DFT results

Task: estimate the DFT (r2SCAN) result for HfZr2Pd4As4 (space group Pm, No. 6).
Answer: volume per atom 18 Å³/atom

Task: estimate the r2SCAN+U result for Tl4AcNp3O12 (space group C2/m, No. 12).
Answer: volume per atom 17 Å³/atom

Q: What does r2SCAN+U give for BiCuF6 (space group Fm-3m, No. 225)?
A: The volume per atom is 17 Å³/atom.

Q: What does r2SCAN+U give for Na2NiRhF8 (space group Cmmm)?
A: The volume per atom is 13 Å³/atom.

Task: estimate the DFT (r2SCAN) result for CrNi6Rh2 (space group C2/m, No. 12).
Answer: volume per atom 12 Å³/atom

Q: What does r2SCAN+rVV10 give for OsO2F3 (space group Pc)?
A: The volume per atom is 13 Å³/atom.
Experiment gives it a volume of 13.50 Å³/atom (133 K, diffraction).

Task: estimate the DFT (r2SCAN) result for CaLaPd5Sn2 (space group P4/mmm).
Answer: volume per atom 21 Å³/atom

Task: estimate the DFT (r2SCAN) result for Sr6IrIn2 (space group P21/c, No. 14).
Answer: volume per atom 41 Å³/atom

Q: What does DFT (r2SCAN) give for Sc2NiPt (space group Amm2, No. 38)?
A: The volume per atom is 18 Å³/atom.

Q: What does r2SCAN+U give for Tl2MnF4 (space group I4/mmm, No. 139)?
A: The volume per atom is 18 Å³/atom.

Q: What does DFT (r2SCAN) give for Ba2ZrH8 (space group Pnma)?
A: The volume per atom is 14 Å³/atom.

Q: What does r2SCAN+rVV10 give for Ba2Rh3PdBi4 (space group P-4m2, No. 115)?
A: The volume per atom is 25 Å³/atom.

Q: What does r2SCAN+rVV10 give for Cs2NaCl3 (space group Cmcm, No. 63)?
A: The volume per atom is 34 Å³/atom.

Task: estimate the r2SCAN+rVV10 result for La2MgGaSe5 (space group Cmc21, No. 36).
Answer: volume per atom 25 Å³/atom

Q: What does DFT (r2SCAN) give for ScMg8 (space group I4/mmm, No. 139)?
A: The volume per atom is 23 Å³/atom.

Task: estimate the DFT (r2SCAN) result for Sc3CuGa5 (space group P-62m, No. 189).
Answer: volume per atom 17 Å³/atom

Task: estimate the r2SCAN+U+rVV10 result for RbK2VBr6 (space group R3, No. 146).
Answer: volume per atom 35 Å³/atom

Q: What does r2SCAN+rVV10 give for Na2BaAs4 (space group C2/c, No. 15)?
A: The volume per atom is 26 Å³/atom.

Task: estimate the DFT (r2SCAN) result for V3Mo2Fe (space group P4/mmm).
Answer: volume per atom 14 Å³/atom

Task: estimate the DFT (r2SCAN) result for ZrCu4Zn4 (space group I4/mmm, No. 139).
Answer: volume per atom 14 Å³/atom

Q: What does r2SCAN+rVV10 give for CaLaBiO (space group P4/nmm, No. 129)?
A: The volume per atom is 25 Å³/atom.

Task: estimate the r2SCAN+rVV10 result for strontium nitride iodide (space group P63/mmc, No. 194).
Answer: volume per atom 27 Å³/atom
Measurements on Sr2NI (R-3m) find a volume of 26.83 Å³/atom (diffraction).

Q: What does DFT (r2SCAN) give for FeCo2Zn (space group P4/mmm, No. 123)?
A: The volume per atom is 12 Å³/atom.

Q: What does DFT (r2SCAN) give for Ba2ThTcO6 (space group Fm-3m, No. 225)?
A: The volume per atom is 16 Å³/atom.